Simulation summary

magnesium metasilicate (MgSiO3) in No. 155 by GW (G0W0 from PBEsol) → computed energy band gap 7.53 eV [observed: MgSiO3 (enstatite, Pbca): band gap = 8.8 eV (300 K, normal-incidence specular reflectance)]
ScInN2 in No. 166, +1.6% biaxial strain in the (0001) plane by r²SCAN → lowest zone-center optical phonon frequency (negative if imaginary) 130.8 cm⁻¹, mean high-frequency relative permittivity 8.306, isotropically averaged refractive index n(λ → ∞) 2.882, signed birefringence (n_ε − n_ω) -0.115
RuCo in No. 156, -2% biaxial strain in the (0001) plane by revPBE → average DOS within approximately ±0.2 eV of the Fermi level 1.068 states/eV per atom, spin polarization near the Fermi level -0.78 %, max. atomic spin moment m_s 1.408 Bohr magnetons
CdMnSSe in No. 8, -1% biaxial strain in the (001) plane by GGA-PBEsol → longest S–X distance (X = first-shell neighbor) 2.539 Å, relative change in the (001) interplanar spacing 1.275 %
GeSiO4 in No. 65, +2.25% shear strain between [001] and [100] by PBE+D3(BJ) (remark: without LO-TO splitting) → highest phonon wavenumber at q = 0 (without LO–TO splitting) 859 cm⁻¹
Y3Si6N11 in P4bm, at 4.5 GPa by HSE06@PBE → computed energy band gap 4.42 eV
Ruddlesden-Popper Ba2ZrS4, +1% biaxial strain in the (001) plane by DFT-LDA → lowest zone-center optical phonon frequency (negative if imaginary) -40.30 cm⁻¹
FeCoPtMn in No. 47 by SevenNet-0 (machine-learned potential) (remark: not the ground state) → formation energy from the elements -0.08 eV per atom
KFe2S6 in No. 227, at 4 GPa by GGA-PBE (remark: not the ground state) → average DOS within approximately ±0.4 eV of the Fermi level 0.775 states/eV per atom, spin polarization near the Fermi level -26.03 %, max. atomic spin moment m_s 1.459 Bohr magnetons
ScInAlN3 in No. 44, -1.5% uniaxial strain along [100] by PET-OMat-S+D3(BJ) (machine-learned potential) → average volume per atom 10.7 Å³/atom
Ga6Al2P7As in No. 156, +0.75% biaxial strain in the (0001) plane by PET-OMat-S (machine-learned potential) → average volume per atom 21.5 Å³/atom
MgCd5S6 in No. 157, +3% uniaxial strain along [0001], other dimensions held by r²SCAN → CBM effective mass 0.18 mₑ
Pb2BiPO6 in P4/mmm by MACE-MPA-0 (machine-learned potential) → lowest zone-center optical phonon frequency (negative if imaginary) -574.6 cm⁻¹
nickel monoaluminide (NiAl) in No. 166 by r²SCAN → average DOS within approximately ±0.2 eV of the Fermi level 0.390 states/eV per atom, mean magnitude of the group velocity on the Fermi surface 6.488 10⁵ m/s
SnGe13 in Cm, -2% biaxial strain in the (010) plane by GGA-PBE → longest Sn–X distance (X = first-shell neighbor) 2.622 Å, relative change in the (010) interplanar spacing 1.097 %
antiperovskite tetracobalt nitride, +3.38% shear strain between [001] and [110] by GGA-PBE → average DOS within approximately ±0.2 eV of the Fermi level 1.318 states/eV per atom, spin polarization near the Fermi level -80.70 %, max. atomic spin moment m_s 1.947 Bohr magnetons, strain energy 2.838 meV atom⁻¹, shear stress 2.630 GPa [observed: Co4N (Pm-3m): ordered moment = 1.75 μB (film, for Co, 17 K, polarised neutron reflectivity at 0.5 T)]
gallium phosphate (GaPO4) in No. 26 by GGA-PBE → formation energy from the elements -1.72 eV per atom [observed: GaPO4 (trigonal, P3121): formation enthalpy = -1413 kJ/mol]
Ti2W5 in Fmmm, -0.75% uniaxial strain along [001] by GGA-PBE → computed energy band gap 0.00 eV
lithium oxide (Li2O) in No. 225, +1.6% biaxial strain in the (111) plane by rigid-ion Morse (force field) → average volume per atom 8.4 Å³/atom [observed: unstrained Li2O (Fm-3m): volume = 8.19 Å³/atom (diffraction)]
Al6PAs3Sb2 in No. 156 by GGA-PBE → formation energy from the elements -0.16 eV per atom
HfPtS2Se2 in No. 156 by DFT-LDA (remark: doubtful: it includes the strain energy of another functional's geometry) → formation energy from the elements -1.02 eV per atom
hexagonal PtSn, +2% uniaxial strain along [1-100] by GGA-PBEsol → average transverse strain -0.793 %
pentaniobium trisilicide (Nb5Si3) in No. 193 by WC → computed energy band gap 0.00 eV [observed: Nb5Si3 (I4/mcm): band gap = 0 eV (metallic, no gap)]
B1 scandium arsenide by GGA-PBE → average volume per atom 20.7 Å³/atom [observed: volume = 20.39 Å³/atom (diffraction)]